First-principles data

Within r²SCAN, Mn3Co3BP2 (P-62m) is found to have a total magnetic moment per atom of 1.3 μ_B/atom.
Na3Fe4O8 (R-3m) was studied in r²SCAN, where its total magnetic moment per atom equals 0.1 μ_B/atom.
FeAlSb2O8 (P2/m) (transition: Néel) was studied in r²SCAN+U fit to orders, Monte Carlo, where its antiferromagnetic ordering temperature T_N by total-energy mapping equals 28 K.
TlBiTe2 (R-3m) was studied in rev-vdW-DF2, where its calculated band-gap energy equals 0.3 eV.
Ge5As2Te2 (P-3m1) was studied in r²SCAN+rVV10, where its calculated band-gap energy equals 0.0 eV.
TlBiS2 (R-3m) was studied in HSE06+D3, where its calculated band-gap energy equals 0.7 eV. Experimentally, TlBiS2 (R-3m) has a band gap of 0.4 eV.
Within r²SCAN+U, KCoO2 (P41212) is found to have a D_calc of 3.53 g/cc and a formation energy ΔE_cp relative to the most competing phases of 25 meV/atom. As measured, KCoO2 (tetragonal, P4/nmm) has a density of 3.65 g/cm³ (powder, directly measured, not X-ray density).
Within r²SCAN+rVV10, LiGdN2H2 (R-3m) is found to have a total magnetic moment per atom of 0.0 μ_B/atom.
V3O7 (P2_1/m) was studied in r²SCAN+rVV10 (remark: the magnetic order is undecided), where its total magnetic moment per atom equals 0.1 μ_B/atom.
Ni3Ti-type HfPd3 was studied in r²SCAN, where its mean atomic volume equals 16 Å3/atom. Measurements on it find a volume of 15.57 Å³/atom (diffraction).
Within r²SCAN+U, LiMgVF7 (P1) is found to have an enthalpy of formation of -3.3 eV/atom.
HgO (P3_112) was studied in HSE, where its calculated minimum direct band gap equals 2.84 eV.
ZrMnSi (P-62m) was studied in r²SCAN, where its D_calc equals 5.92 g/cc, its formation energy ΔE_cp relative to the most competing phases equals 10 meV/atom, its cohesive energy equals 5.29 eV/atom and its electronic DOS g(E_F) equals 0.40 per eV per atom.
CsCuZn2Se3 (Ama2) was studied in GGA-PBEsol, where its calculated band-gap energy equals 0.2 eV.
Within r²SCAN, LuHfTaO6 (Pc) (remark: without LO-TO splitting) is found to have a top zone-centre optical mode of 843 cm⁻¹.
Within r²SCAN, LaCoSi (I4_1md) (non-spin-polarized) is found to have a mean atomic volume of 20 Å3/atom.
CaAuSi (Imm2) was studied in r²SCAN, where its total magnetic moment per atom equals 0.0 μ_B/atom.
Within GGA-PBE, CaMgSi (P4/nmm) is found to have an enthalpy of formation of -0.4 eV/atom.
Tl2HgO2 (C2/m) was studied in r²SCAN+rVV10, where its bulk modulus B equals 29 GPa.
Within HSE, CoSbO4 (I41md) is found to have an enthalpy of formation of -1.3 eV/atom.
Mn2FeMoO6 (P1) was studied in r²SCAN+U, where its mean atomic volume equals 11 Å3/atom.
Within GGA-PBE, CaRh2 (Fd-3m) is found to have a total magnetic moment per atom of 0.0 μ_B/atom.
RbPb3 (P6_3/mmc) was studied in r²SCAN, where its D_calc equals 7.62 g/cc, its formation energy ΔE_cp relative to the most competing phases equals 39 meV/atom, its cohesive energy equals 2.49 eV/atom and its electronic DOS g(E_F) equals 0.42 per eV per atom.
ordered Ac2Te2.5S0.5 (P2_1/m) was studied in HSE, where its calculated band-gap energy equals 0.9 eV.